Calculated properties

monoclinic AgCuCr2Se4 [Cm]; MACE-MPA-0 (machine-learned potential); ΔHf: -0.4 eV atom⁻¹
Ti3Se5Te [P3m1]; r2SCAN+rVV10 (remark: doubtful: it includes the strain energy of another functional's geometry); ΔHf: -1.2 eV atom⁻¹
alpha-vanadium pentoxide [Pmmn]; DFT-LDA (remark: doubtful: it relaxed to a cell whose proportions differ from the given one's by over 8%); ΔHf: -2.5 eV atom⁻¹ [lab value: formation enthalpy -1550 kJ/mol (298 K, Kubaschewski thermochemical tables)]
rhombohedral La2YAlO6 [R-3]; r²SCAN (remark: doubtful: it includes the strain energy of another functional's geometry); ΔHf: -3.7 eV atom⁻¹